DFT results

With r²SCAN, we obtain for calcite-type ScBO3 (space group R-3c) a volume of 10.0 Å³/atom. Experiment gives ScBO3 (R-3c) a volume of 9.93 Å³/atom (diffraction).
Calculations on Ba₂BeSiO₂N₂ (space group C2/m) with r2SCAN+rVV10 yield a volume of 14.1 Å³/atom.
With r²SCAN, we obtain for La8Ti7WMoSb7O48 (space group P312) a volume of 13.7 Å³/atom.
Calculations on Zn₃Ti₂GeN₆ (space group Cm) with r²SCAN yield a volume of 11.8 Å³/atom.
With r2SCAN+U+rVV10, we obtain for Ta₂MoO₆ (space group P3̄1m) a volume of 11.8 Å³/atom.
Calculations on LiCu2Al (space group Fm-3m) with r²SCAN yield a volume of 12.4 Å³/atom.
Calculations on Ge6Ir4Te3Se3 (space group R-3) with r2SCAN+rVV10 yield a volume of 21.3 Å³/atom.
With r²SCAN, we obtain for PbGeS₄ (space group P2₁/c) a volume of 28.4 Å³/atom.
With r²SCAN, we obtain for TiVInC (space group P6₃mc) a volume of 14.1 Å³/atom.
With r2SCAN+rVV10, we obtain for ordered MgSn₀.₂₅Ge₂.₇₅Se₆ (space group R3) a volume of 24.1 Å³/atom.
With optB86b-vdW, we obtain for CuTiSe2 (space group Pm) a volume of 19.2 Å³/atom.
Calculations on Ti₂Rh₃Ga (space group C2/m) with GGA-PBEsol yield a volume of 14.1 Å³/atom.
With r2SCAN+rVV10, we obtain for Mg3CdTe4 (space group I-42m) a volume of 33.7 Å³/atom.
With r²SCAN, we obtain for AgAl₁₂ (space group R3̄) a volume of 16.1 Å³/atom.
Calculations on Cs3BO3 (space group R-3c) with r²SCAN yield a volume of 24.4 Å³/atom.
With r2SCANh, we obtain for K₁₅N₁₆O₁₆ClF₃₂ (space group P1) a volume of 15.8 Å³/atom.